Simulation summary

r²SCAN run on orthorhombic Zn₂TiO₄ [Imma] finished: calculated band-gap energy = 1.86 eV; vs measured: Zn2TiO4 (cubic inverse spinel, Fd-3m): optical gap 3.44 eV (direct Tauc plot, phase assigned within multiphase powder, diffuse reflectance Tauc plot)
r²SCAN run on monoclinic KLaSnSe₄ [P2₁] finished: formation energy from the elements = -1.39 eV/atom
HSE06 run on zircon-type ScPO4 [I41/amd] finished: calculated band-gap energy = 6.75 eV; vs measured: optical gap 7.0 eV (single crystal, excitonic)
r²SCAN run on tetragonal Na₅CuPoO₂ [P4/mmm] finished: net magnetization = 0.00 μB per atom
r²SCAN run on orthorhombic CaPb₂PdO₆ [Cmmm] finished: spectral bandwidth of optical hyperbolicity = 0.00 eV, CIELAB chroma = 2, CIE 1976 lightness (L*) = 56, a* = -1, CIE 1976 colour parameter b* = 2, solar-weighted absorptance of a planar surface = 77 %
HSE06 run on wurtzite-derived Zn₃WN₄ finished: calculated min. direct gap = 4.08 eV
r2SCAN+rVV10, from the elastic constants run on orthorhombic Tl₂Cu₂HfTe₄ [C222] finished: polycrystalline longitudinal sound velocity = 2.57 km s⁻¹, v_t (polycrystal) = 1.33 km s⁻¹, θ_D from the elastic constants C_ij = 143 K
PBEsol run on tetragonal LaIrC [P4₂/mmc] finished: electron-phonon resistivity at 300 K along the direction of highest conductivity = 9.86 μΩ·cm, resistivity anisotropy ρ_max/ρ_min = 3.52, Ziman resistivity ρ_e-ph at T = 77 K = 2.55 μΩ·cm, relative temperature coefficient of the electron-phonon resistivity, d(ln ρ)/dT, at 300 K = 0.38 % per K, τ_Drude(300 K) = 15.2 fs, PBEsol plasma energy = 4.98 eV
HSE06 run on rhombohedral LiCd₂SbTe [R3m] finished: calculated band-gap energy = 0.45 eV
r²SCAN run on rhombohedral PbSnBi₂ [R-3m] finished: volume per atom = 32.6 Å^3/atom
HSE06 run on cubic RbGaSiF₆ [F-43m] finished: calculated min. direct gap = 6.63 eV
r²SCAN run on cubic CaPt₃O₄ [Pm-3n] finished: root-mean-square band velocity at E_F = 3.50 10⁵ m/s